First-principles data

When orthorhombic beryllium silicon nitride is calculated with r²SCAN+rVV10, the volume is 8.3 Å³/atom. Experimentally, it has a volume of 8.36 Å³/atom (diffraction). We ran rev-vdW-DF2 on PdRe2O8 (palladium rhenium oxide) (space group C222_1) and found that its volume is 15.8 Å³/atom. When Pd3H2 (palladium hydride) (space group R-3c) is calculated with r2SCAN, the volume is 10.1 Å³/atom. When CoSnTa2O8 (cobalt tin tantalum oxide) (space group Immm) is calculated with r²SCAN+U, the volume is 11.7 Å³/atom. We ran r2SCAN on LiAg2SbSeS3 (space group P2_1/c) and found that its volume is 24.4 Å³/atom. We ran r2SCAN on Ge2Ta2O9 (space group R-3c) and found that its volume is 10.7 Å³/atom. When ScAl16N17 (scandium aluminum nitride) (space group Cmc2_1) is calculated with r2SCAN, the volume is 10.6 Å³/atom. When Cs2PbGe (cesium lead germanide) (space group R3) is calculated with r2SCAN, the volume is 46.2 Å³/atom. We ran r2SCAN on type-a potassium copper trifluoride and found that its volume is 13.3 Å³/atom. In the lab, it shows a volume of 13.49 Å³/atom (diffraction). We ran rev-vdW-DF2 on rhombohedral bismuth(III) telluride and found that its volume is 34.9 Å³/atom. As measured, it has a volume of 33.95 Å³/atom (diffraction). We ran r2SCAN on Ho6ReO12 (holmium rhenium oxide) (space group R-3) and found that its volume is 13.2 Å³/atom. When AgCuSc2Te4 (silver copper scandium telluride) (space group R3m) is calculated with HSE06, the volume is 27.7 Å³/atom. When NaNiVO4 (sodium nickel vanadium oxide) (space group R-3) is calculated with r2SCAN, the volume is 13.3 Å³/atom. When Na2SnNb3O9 (sodium tin niobium oxide) (space group C2/c) (spin-paired calculation) is calculated with r2SCAN, the volume is 12.5 Å³/atom. When CdTiSnSe4Br2 (space group P3m1) is calculated with r²SCAN+rVV10, the volume is 25.7 Å³/atom. We ran r²SCAN+rVV10 on Nd8Th intermetallic (space group I4/mmm) and found that its volume is 34.4 Å³/atom. We ran r²SCAN+rVV10 on Ga3N2O2F11 (space group P-1) and found that its volume is 12.3 Å³/atom. We ran HSE06 on La2Be2SiO7 (space group P2_1) and found that its volume is 11.9 Å³/atom. We ran PBEsol on Nb2MoSe (niobium molybdenum selenide) (space group P4/nmm) and found that its volume is 17.6 Å³/atom. We ran r2SCAN on TlAuS (thallium gold sulfide) (space group Pmma) and found that its volume is 27.0 Å³/atom. When 1T-chromium ditelluride is calculated with r2SCAN, the volume is 26.8 Å³/atom. We ran r2SCAN on LiInSb2 (lithium indium antimonide) (space group P-42_1m) and found that its volume is 26.9 Å³/atom. We ran r2SCAN on alpha-Fe2O3 (space group R-3c) and found that its volume is 10.0 Å³/atom. When Fe2O3 (R-3c) is measured, the volume is 10.06 Å³/atom (diffraction). We ran r2SCAN on MgBe2H6 (magnesium beryllium hydride) (space group P-31m) and found that its volume is 6.8 Å³/atom.